DFT results

LaScZn₂ (space group No. 225)
functional: HISS
average Fermi velocity: 4.076 10⁵ m/s

LaCo2Ga2B (space group P4/mmm), +2.25% shear strain between [100] and [001]
functional: PET-OMat-S (machine-learned potential)
energy difference ΔE with respect to the unstrained lattice: 1.836 meV atom⁻¹
shear stress τ: 1.687 GPa

Cd4HgS4Te (space group Imm2), +2% biaxial strain in the (001) plane
functional: PBEsol
lowest ω_opt(Γ) (< 0 if imaginary): 28.89 cm⁻¹

rock salt scandium monoselenide, (001) in-plane biaxial strain of +1%
functional: HSE06
density of electronic states g(E) within roughly 0.2 eV on either side of the Fermi level: 0.492 states/eV per atom
average Fermi velocity: 8.190 10⁵ m/s
energy difference ΔE with respect to the unstrained lattice: 2.990 meV atom⁻¹
mean in-plane normal stress in the tension-positive convention: 2.226 GPa

TiCrMo (space group No. 74)
functional: r2SCAN
density of electronic states g(E) within roughly 0.2 eV on either side of the Fermi level: 0.547 states/eV per atom

ScFeGa5 (space group P4/mmm)
functional: r2SCAN
density of electronic states g(E) within roughly 0.2 eV on either side of the Fermi level: 0.430 states/eV per atom

ZrCuZn₂ (space group No. 216)
functional: r2SCAN
computed VBM–CBM gap: 0.00 eV

BaHOBr (space group No. 156)
functional: r2SCAN
volume per atom: 22.0 Å^3/atom

Ge₅SSe₃Te (space group No. 160), at 1.5 gigapascals
functional: HSE06
computed VBM–CBM gap: 0.64 eV

ZnWO4 (space group I41/a)
functional: r²SCAN+rVV10
volume per atom: 10.9 Å^3/atom
experiment: ZnWO4 (P2/c): volume 11.03 Å³/atom (diffraction)

Sr₂Ga₂Al (space group No. 71)
functional: MACE-MPA-0 (machine-learned potential)
remark: doubtful: it relaxed to a cell whose proportions differ from the given one's by over 8%
bulk modulus K: 33 GPa

FePd₂Cu (space group No. 123), uniaxial strain ∥ [001]: +0.75%
functional: optPBE-vdW
density of electronic states g(E) within roughly 0.2 eV on either side of the Fermi level: 0.711 states/eV per atom
average Fermi velocity: 4.267 10⁵ m/s
spin polarization near the Fermi level: -55.91 %
highest spin magnetic moment among all atomic sites: 3.004 μB
energy difference ΔE with respect to the unstrained lattice: 0.079 meV atom⁻¹
uniaxial normal stress (compression negative): 0.462 GPa

BaOsRuO₆ (space group No. 149)
functional: HSE06
remark: doubtful
computed smallest valence-to-conduction band gap at the same k-point: 1.448 eV
highest spin magnetic moment among all atomic sites: 1.973 μB

TiNbTa₄ (space group No. 216), at the lattice parameters of TiNbCr₄
functional: PBEsol
lowest ω_opt(Γ) (< 0 if imaginary): 34.76 cm⁻¹

Sc2GaN3 (space group P-3m1)
functional: PBEsol on HSE06 bands + SOC
hole mobility in the ab plane at 300 K: 85.58 cm²/(V s)
hole drift mobility μp (∥ c, T = 300 K): 442.8 cm²/(V s)
⟨μh⟩ in the strained plane (300 K): 85.58 cm²/(V s)
μp normal to the strained plane at 300 K: 442.8 cm²/(V s)

MgCd₂ZnO₄ (space group No. 160)
functional: r2SCAN
lowest ω_opt(Γ) (< 0 if imaginary): 28.58 cm⁻¹

Au₃InSnBi (space group No. 146), strained +1.8% in shear between [112̄0] and [11̄00]
functional: PET-OMAD-S (machine-learned potential)
lowest ω_opt(Γ) (< 0 if imaginary): 30.51 cm⁻¹

Ba₃As₂O₈ (space group No. 166)
functional: DD-r²SCANH+SOC
computed smallest valence-to-conduction band gap at the same k-point: 8.202 eV

MgCo₂In (space group No. 225)
functional: r2SCAN
calculated density: 7.665 g/cm^3
⟨dNN⟩: 2.625 Å
unit-cell edge length a: 6.061 Å
average of the 8 shortest interatomic distances from the Mg site: 2.625 Å

MgCd₃S₃Se (space group No. 156), (0001) in-plane biaxial strain of +2.4%
functional: r2SCAN
static εr: 8.8

Eu2Pd3 (space group Immm)
functional: PBEsol+SOC
density of electronic states g(E) within roughly 0.2 eV on either side of the Fermi level: 2.959 states/eV per atom
highest spin magnetic moment among all atomic sites: 6.468 μB
maximum absolute local orbital moment: 0.489 μB

Fe₅Ir (space group No. 12)
functional: PBEsol+DMFT
computed VBM–CBM gap: 0.00 eV

chalcopyrite magnesium silicon phosphide
functional: PET-OMAD-S (machine-learned potential)
volume per atom: 20.7 Å^3/atom
experiment: volume 20.65 Å³/atom (diffraction)

AlB₂PAs₂ (space group No. 44), uniaxial strain ∥ [010]: +2.4%
functional: PET-OMat-S (machine-learned potential)
lowest ω_opt(Γ) (< 0 if imaginary): 160.4 cm⁻¹
isotropic average of the lattice thermal conductivity tensor at 300 K: 95.71 W m-1 K-1
direction-averaged lattice contribution to the thermal conductivity at 300 K with every element isotopically pure: 96.74 W m-1 K-1